Simulation summary

compound  space group  case  method  remark  result  measured
BaSr2CaSnSeS4  P1  -  r²SCAN+rVV10  -  shear modulus 28 GPa; Young's modulus 70 GPa  -
half-Heusler BiHfIr  F-43m  -  r²SCAN+rVV10  -  volume 21.8 Å³/atom  -
CaLaP3S12SiSn2  P1  -  SCAN  -  calculated least direct gap 2.65 eV; calculated band gap with spin-orbit coupling 2.51 eV  -
ordered Pt3Ga0.5Al0.5  Fm-3m  -  r2SCAN  -  density 17.75 g/cm³; energy above competing phases 21 meV/atom; cohesive energy 5.63 eV/atom; states at Fermi level 0.70 per eV per atom  -
BePd2S3  I-4m2  -  r2SCAN  -  energy of formation -0.70 eV/atom  -
K3Na2LiAsP17  P1  temperature: 300  Boltzmann equation in r²SCAN  -  mean lattice thermal conductivity at 300 K by the Boltzmann equation in r2SCAN 0.32 W/(m K); lattice thermal conductivity in its worst direction at 300 K by the Boltzmann equation in r2SCAN 0.30 W/(m K); ratio of the best direction's lattice thermal conductivity to the worst's at 300 K by the Boltzmann equation in r2SCAN 1.13; mean width of the phonons, as a share of their frequency, at 300 K by the Boltzmann equation in r2SCAN 6.65 %; share of the lattice thermal conductivity that is tunnelling between modes at 300 K by the Boltzmann equation in r2SCAN 48.12 %  -
Au3HfPd2  C2/m  -  r2SCAN  -  volume 16.8 Å³/atom  -
Sr3Au2Al2O5  I213  -  r2SCAN  -  volume 17.9 Å³/atom  -
CaGaPt  Pnma  -  r2SCAN  -  energy of formation -0.99 eV/atom  -
AlAsBeKP  Imm2  -  HSE06  -  calculated least direct gap 1.93 eV  -
AlKSn5  P1  temperature: 900, bands: hse06, carriers: holes, doping: 19  perturbation theory (r²SCAN)  -  electronic permittivity, as AMSET was given it 16.4  -
Ni4SiB  Pm  -  r2SCAN  -  energy of formation -0.40 eV/atom  -
Rb3KLi2Y2(O2)F10  C2/c  element: O  the Bethe-Salpeter equation for an X-ray absorption spectrum (on r²SCAN's bands)  -  cross-section at the first peak of the O K edge by the Bethe-Salpeter equation 5.80 Mb  -
Al2Sc  P6_3/mmc  -  r2SCAN  -  energy of formation -0.52 eV/atom  Al2Sc (Fd-3m): formation enthalpy = -0.4892 eV/atom (reaction calorimetry)
AlAsGe2In2Li2  Imm2  -  r2SCAN  -  net moment 0.00 μB/atom  -
TlHg3Cd3GeSb3Se12  R3  (01-12) surface  r²SCAN+rVV10  -  surface energy 0.50 J/m2  -
ordered Ba0.25Sr0.75HfGeO5  P2  temperature: 300  Boltzmann equation in the hybrid HSE06  -  mean lattice thermal conductivity at 300 K by the Boltzmann equation in HSE06 2.40 W/(m K); lattice thermal conductivity in its worst direction at 300 K by the Boltzmann equation in HSE06 1.89 W/(m K); ratio of the best direction's lattice thermal conductivity to the worst's at 300 K by the Boltzmann equation in HSE06 1.59; mean width of the phonons, as a share of their frequency, in HSE06 at 300 K 2.9 %; share of the lattice thermal conductivity that is tunnelling between modes at 300 K by the Boltzmann equation in HSE06 21.81 %  -
AlAs4CuGe2  I-4  -  HSE06  -  volume 22.2 Å³/atom  -
Mg2Nd3O14Sb3  R-3m  -  r2SCAN  -  shear modulus 98 GPa; Young's modulus 246 GPa  -
InO12Rh4Y3  Pmc2_1  -  r2SCAN  -  energy of formation -2.16 eV/atom  -
IrO3  R-3c  (21-31) surface  r2SCAN  -  surface energy 1.16 J/m2  -
ordered Mg3As1.5P0.5  Ia-3  -  AMSET without the carriers' screening of phonons (r²SCAN's bands fitted to HSE06's, with spin-orbit coupling)  -  ratio of the best axis's peak power factor with electrons at 900 K by AMSET to the worst axis's at that doping 1.0; peak power factor with electrons at 900 K by AMSET along the best axis 14.1 μW/(cm K²); conductivity with 10¹⁹ electrons per cm³ at 900 K by AMSET 43 S/cm; mobility with 10¹⁹ electrons per cm³ at 900 K by AMSET 27 cm²/(V s)  -
AsBaNaSe3  P-3  -  r²SCAN+D3  -  energy of formation -1.22 eV/atom  -
La2O7Pb4  P-1  (001) slab  r2SCAN  -  ionization energy 4.63 eV  -
Ga2LaO6Y  R3  -  r2SCAN  -  shear modulus 84 GPa; Young's modulus 217 GPa  -
InNY2  Cmcm  (001) slab  r2SCAN  -  surface energy 1.03 J/m2  -
NbTi  Cmmm  -  r2SCAN  the magnetic order is undecided  largest atomic moment 0.49 μB; magnetisation 0.00 T; size of the spin polarisation at Fermi level 0.00 %  -
Be2GeO4  Pc  -  r²SCAN, at 300 K with vibrations  -  volume at 300 K with vibrations by r2SCAN 9.40 Å³ per atom  -
CsO3V  Pbcm  -  HSE06  -  calculated band gap 4.71 eV  band gap = 3.1 eV (powder, 295 K, diffuse reflectance)
Cd2SeS  Pna21  -  r2SCAN  -  net moment 0.00 μB/atom  -
LiHg2Cd4Ga  I4/mcm  (101) surface  r2SCAN  -  work function 3.83 eV  -
AgGa3Sb2Te2  P-4m2  -  Meep, on r²SCAN+rVV10 with the gap of HSE06  -  wire-grid extinction ratio at 365 nm 27.4 dB; wire-grid transmittance at 365 nm 66 %  -